Computed values

[rSCAN] trigonal V2SSe2 in P-3m1, at 1 GPa (remark: doubtful): density of states within about 0.2 eV of the Fermi level = 0.525 states/eV per atom, spin polarisation near the Fermi level = 100 %
[DFT (r2SCAN)] L21 MnCo2Ga: density of states within about 0.2 eV of the Fermi level = 0.713 states/eV per atom, mean Fermi velocity = 2.425 10⁵ m/s, spin polarisation near the Fermi level = 0.70 %, largest spin moment on one atom = 2.953 μB; vs experiment: ordered moment = 3 μB (L21, for Mn)
[DFT (PBE)] VWN2 in Amm2, +1.5% uniaxial strain along [001]: density of states within about 0.2 eV of the Fermi level = 0.497 states/eV per atom
[WC] AgCuPdSn in F-43m: density of states within about 0.2 eV of the Fermi level = 0.322 states/eV per atom, mean Fermi velocity = 10.31 10⁵ m/s
[PW91] α-elemental gallium, -0.8% uniaxial strain along [010]: density of states within about 0.2 eV of the Fermi level = 0.211 states/eV per atom
[DFT (PBEsol)] tetragonal diindium trioxide (In2O3) in P-4m2 (remark: doubtful): density of states within about 0.2 eV of the Fermi level = 0.132 states/eV per atom
[DFT (PBEsol)] YAl2 in Fd-3m: density of states within about 0.2 eV of the Fermi level = 0.599 states/eV per atom, melting point = 1782 K; vs experiment: melting point = 1758 K
[WC] rhombohedral HfTiN2 in R3m: density of states within about 0.2 eV of the Fermi level = 0.383 states/eV per atom, mean Fermi velocity = 4.803 10⁵ m/s
[LAK] orthorhombic Cu2NiSn in Cmcm, +1% biaxial strain in the (001) plane: density of states within about 0.2 eV of the Fermi level = 0.447 states/eV per atom
[DFT (PBEsol)] ScNbSn4 in I422, +1.5% biaxial strain in the (110) plane, other dimensions held: density of states within about 0.2 eV of the Fermi level = 0.747 states/eV per atom, energy relative to the unstrained cell = 5.014 meV/atom, mean in-plane stress, positive in tension = 2.330 GPa
[DFT (PBE)] tetragonal Si2GeC in P-4m2, +0.8% uniaxial strain along [110]: density of states within about 0.2 eV of the Fermi level = 0.191 states/eV per atom, mean Fermi velocity = 4.825 10⁵ m/s, energy relative to the unstrained cell = 0.448 meV/atom, uniaxial stress, positive in tension = 1.165 GPa
[DFT (r2SCAN)] monoclinic RhCoPt2 in C2/m, +2% uniaxial strain along [001]: density of states within about 0.2 eV of the Fermi level = 0.922 states/eV per atom, mean Fermi velocity = 3.881 10⁵ m/s, spin polarisation near the Fermi level = -35.82 %, largest spin moment on one atom = 2.229 μB